Computed values

crystal, space group, system, method, calculated band gap [eV], lab value
Zr3Sc, Pm-3m, +3.38% shear deformation between [110] and [001], vdW-DF-cx, 0.00, -
NbW2, I4/mmm, biaxially strained by -1.6% in the (001) plane, PBE, 0.00, -
paraelectric LiNbO3, -, -, PBE, 2.59, LiNbO3 (R3c): band gap 4.0 eV (approximate)
AgIn4AuSn4, C2, -, PBEsol, 0.00, -
KMgH3, Pm-3m, +0.75% biaxial strain in the (001) plane, HSEsol, 3.41, -
RuNiSi2, P4/mmm, external pressure of 1.5 GPa, PBE, 0.00, -
AuTlH4, Cmmm, -, r²SCAN+rVV10, 0.00, -
ordered MgS0.875Se0.125, P3m1, "ε = +1% along [1-100], all other strain components zero", HSE06@PBE, 3.47, -
YAlSe3, R32, biaxially strained by -1% in the (0001) plane, PBE0@PBE, 2.65, -
GeHfCSn, Pmm2, -, PBEsol, 0.00, -
YCu, Pnma, in the YNi lattice, PBEsol, 0.00, "unstrained YCu (B2 (CsCl type), Pm-3m): band gap 0 eV (a metal, no gap)"
HfWO5, I4mm, external pressure of 2.5 GPa, HSE06@PBE, 3.31, -
scheelite-type HfSiO4, -, -, PW91, 4.78, HfSiO4 (amorphous): band gap 6.0 eV
Zn2SnSiO6, R3, -, PBEsol, 1.77, -
BaFe2P2I2, Immm, uniaxial strain ε = +1% along [100], LDA, 0.00, -
stishovite (SiO2), P42/mnm, -, HSE06, 7.47, "optical gap 8.75 eV (single crystal, 290 K, optical absorption threshold)"